Computed values

Experimentally, NiGa (Pm-3m) has a volume of 12.02 Å³/atom (diffraction). With r²SCAN, we obtain for B2 NiGa (Pm-3m) a volume of 12 Å³ per atom. With optB86b-vdW, we obtain for InH2F (P4/mmm) (-0.75% uniaxial strain along [001]) a calculated band gap of 0.0 eV. Measurements on SiC (P63mc) find a formation enthalpy of -65.2 kJ/mol (6H, 298 K). Calculations on 6H-SiC (P63mc) (started as P63mc (form 2)) with vdW-DF-cx yield an energy of formation of -0.2 eV per atom. With GLLB-SC, we obtain for Cd2ZnS2Se (No. 156) (+0.75% isotropic strain within the (0001) plane) a hole mass (harmonic mean over directions) of 0.429 m_e. When unstrained FeAl (Pm-3m) is measured, the volume is 12.32 Å³/atom (diffraction). With MEAM (force field), we obtain for B2 FeAl (-1% isotropic strain within the (001) plane) a volume of 12 Å³ per atom. With TPSS, we obtain for CoNiCuAl3 intermetallic (No. 156) (remark: doubtful: it includes the strain energy of another functional's geometry) an energy of formation of -0.5 eV per atom. With SevenNet-l3i5+D3(BJ) (machine-learned potential), we obtain for PbHgZn3S5 (R3m) a lowest optical phonon at the zone centre (negative if imaginary) of -28.56 cm⁻¹. Calculations on In4Sb3N (No. 215) with LDA yield a density of states within about 0.2 eV of the Fermi level of 0.329 states/eV per atom. Calculations on Sn2GeSi (No. 25) with PET-MAD-S 1.6 (machine-learned potential) yield a volume of 28 Å³ per atom. Calculations on In2GaP3 (indium gallium phosphide) (No. 119) (-3% isotropic strain within the (110) plane) with WC yield a hole mass (harmonic mean over directions) of 0.151 m_e. With PBE+D3(BJ), we obtain for Sn2Re2S7Se (P3m1) (+2% biaxial strain in the (0001) plane) a volume of 21 Å³ per atom. Calculations on Hf2NbN2 (hafnium niobium nitride) (No. 160) with LDA (remark: doubtful: it includes the strain energy of another functional's geometry) yield an energy of formation of -1.7 eV per atom. With GGA-PBE, we obtain for Y6CoNi intermetallic (No. 26) a largest spin moment on one atom of 0.000 μB. Calculations on a sheet of BiSbS3 (under an in-plane biaxial strain of +0.8%) with PET-OMat-S (machine-learned potential) (remark: without LO-TO splitting) yield a top optical phonon of 259 cm⁻¹. Calculations on Co2Ni2PtSi3 (cobalt nickel platinum silicide) (No. 6) (at the lattice parameters of Co2Ni2GeSi3) with GGA-PBE yield a density of states within about 0.2 eV of the Fermi level of 0.842 states/eV per atom, a spin polarisation near the Fermi level of -7.97 % and a largest spin moment on one atom of 0.437 μB. Calculations on Sr10As5ClBr4 (No. 166) with GGA-PBEsol yield a density of 4.211 g/cm³, a mean distance to the nearest neighbour of 3.102 Å, a lattice constant a of 4.495 Å, a lattice constant c of 108.6 Å and a mean distance from the Sr site to its 6 nearest neighbours of 3.170 Å.